First-principles data

According to r2SCAN+U and HSE06, CuCoP₂O₈ (No. 11) has an electronic permittivity of 4.53, an ionic permittivity of 4.55, a refractive index of 2.13, a birefringence of 0.671, a reflectance below the gap of 0.130 and an electronic polarisability of 18.4 Å³ per formula unit.

At the r2SCAN and r2SCAN+rVV10 level, N₂H₇GaF₄ (No. 12) (remark: has imaginary modes) shows an electronic permittivity of 2.23, a refractive index of 1.49, a birefringence of 0.013, a reflectance below the gap of 0.039, an electronic polarisability of 7.60 Å³ per formula unit and a highest polar longitudinal frequency of 3574 cm-1.

According to HSE, Ba2Hf7O16 (R-3) has an electronic permittivity of 4.10, a refractive index of 2.03, a birefringence of 0.043, a reflectance below the gap of 0.115 and an electronic polarisability of 39.2 Å³ per formula unit.

At the r²SCAN level, IrGaS (No. 31) shows an electronic permittivity of 17.1, an ionic permittivity of 6.84, a refractive index of 4.14, a birefringence of 0.418, a reflectance below the gap of 0.373 and an electronic polarisability of 9.84 Å³ per formula unit.

At the r2SCAN and r2SCAN+rVV10 level, β-SnSe (remark: has imaginary modes) shows an electronic permittivity of 22.0, a refractive index of 4.69, a birefringence of 1.521, a reflectance below the gap of 0.420, an electronic polarisability of 11.0 Å³ per formula unit and a highest polar longitudinal frequency of 195 cm-1. When SnSe (Pnma) is measured, the electronic permittivity is 18 (single crystal, along b, 295 K, far-infrared reflectance) and the refractive index is 3.8 (at 589 nm).

According to HSE, AuCsSe₃ (No. 15) has an electronic permittivity of 6.10, a refractive index of 2.47, a birefringence of 0.407, a reflectance below the gap of 0.179 and an electronic polarisability of 23.3 Å³ per formula unit.

According to r²SCAN, Pd₃K₂S₄ (No. 70) has an electronic permittivity of 6.28, an ionic permittivity of 4.82, a refractive index of 2.51, a birefringence of 0.458, a reflectance below the gap of 0.184 and an electronic polarisability of 32.2 Å³ per formula unit.

At the HSE level, La3Si2O7Cl3 (P21) shows an electronic permittivity of 3.45, a refractive index of 1.86, a birefringence of 0.030, a reflectance below the gap of 0.090 and an electronic polarisability of 26.3 Å³ per formula unit.

According to HSE, Ta₂Ca₃O₈ (No. 64) has an electronic permittivity of 3.07, a refractive index of 1.75, a birefringence of 0.005, a reflectance below the gap of 0.075 and an electronic polarisability of 19.2 Å³ per formula unit.

According to r²SCAN, Zn₂LiRbO₃ (No. 136) has an electronic permittivity of 3.54, an ionic permittivity of 6.00, a refractive index of 1.88, a birefringence of 0.013, a reflectance below the gap of 0.094 and an electronic polarisability of 9.95 Å³ per formula unit.

At the r²SCAN level, RhSmSr₃O₆ (No. 167) shows an electronic permittivity of 4.51, an ionic permittivity of 9.57, a refractive index of 2.12, a birefringence of 0.206, a reflectance below the gap of 0.130 and an electronic polarisability of 20.5 Å³ per formula unit.

At the PBEsol+U level, pyrochlore V₂Y₂O₇ shows an electronic permittivity of 7.05, an ionic permittivity of 73.5, a refractive index of 2.65, a birefringence of 0.000, a reflectance below the gap of 0.205 and an electronic polarisability of 19.7 Å³ per formula unit.

At the HSE level, Zn₃Se₂S (No. 9) shows an electronic permittivity of 5.74, a refractive index of 2.40, a birefringence of 0.002, a reflectance below the gap of 0.169 and an electronic polarisability of 19.0 Å³ per formula unit.

According to r²SCAN, tetragonal Ta₂Bi₂SrO₉ (remark: has imaginary modes) has an electronic permittivity of 5.46, a refractive index of 2.34, a birefringence of 0.099, a reflectance below the gap of 0.161, an electronic polarisability of 26.9 Å³ per formula unit and a highest polar longitudinal frequency of 784 cm-1. Experiment gives Ta2Bi2SrO9 (Cmc21) an electronic permittivity of 5.3 and a refractive index of 2.25 (film, at 1064 nm).

According to HSE, SrB₅O₇F₃ (No. 36) has an electronic permittivity of 2.27, a refractive index of 1.51, a birefringence of 0.098, a reflectance below the gap of 0.041 and an electronic polarisability of 12.5 Å³ per formula unit.

At the HSE level, huntite-type HoAl₃B₄O₁₂ shows an electronic permittivity of 3.01, a refractive index of 1.74, a birefringence of 0.072, a reflectance below the gap of 0.072 and an electronic polarisability of 17.2 Å³ per formula unit.

According to r2SCAN+U and HSE06, AlNiNa₂F₇ weberite has an electronic permittivity of 1.95, a refractive index of 1.40, a birefringence of 0.011, a reflectance below the gap of 0.027, an electronic polarisability of 7.40 Å³ per formula unit and a highest polar longitudinal frequency of 713 cm-1.

According to r²SCAN, MgLa₂BaO₅ (No. 71) has an electronic permittivity of 4.21, a refractive index of 2.05, a birefringence of 0.005, a reflectance below the gap of 0.119, an electronic polarisability of 17.3 Å³ per formula unit and a highest polar longitudinal frequency of 723 cm-1.

At the r²SCAN level, La3AgSnS7 (P63) shows an electronic permittivity of 6.81, an ionic permittivity of 9.68, a refractive index of 2.61, a birefringence of 0.011, a reflectance below the gap of 0.199 and an electronic polarisability of 45.4 Å³ per formula unit.

According to HSE, ScBiBa₂O₅ (No. 36) has an electronic permittivity of 4.42, a refractive index of 2.10, a birefringence of 0.183, a reflectance below the gap of 0.126 and an electronic polarisability of 19.4 Å³ per formula unit.

According to HSE, InNiNb (No. 216) has an electronic permittivity of 42.4, a refractive index of 6.51, a birefringence of 0.000, a reflectance below the gap of 0.539 and an electronic polarisability of 11.8 Å³ per formula unit.

According to HSE, MnCs₂F₅ (No. 123) has an electronic permittivity of 2.09, a refractive index of 1.45, a birefringence of 0.012, a reflectance below the gap of 0.033 and an electronic polarisability of 11.1 Å³ per formula unit.

According to HSE, RhZrAs (No. 216) has an electronic permittivity of 14.4, a refractive index of 3.79, a birefringence of 0.000, a reflectance below the gap of 0.339 and an electronic polarisability of 10.9 Å³ per formula unit.

According to HSE, CrMn₂O₄ (No. 15) has an electronic permittivity of 4.67, a refractive index of 2.16, a birefringence of 0.158, a reflectance below the gap of 0.135 and an electronic polarisability of 10.1 Å³ per formula unit.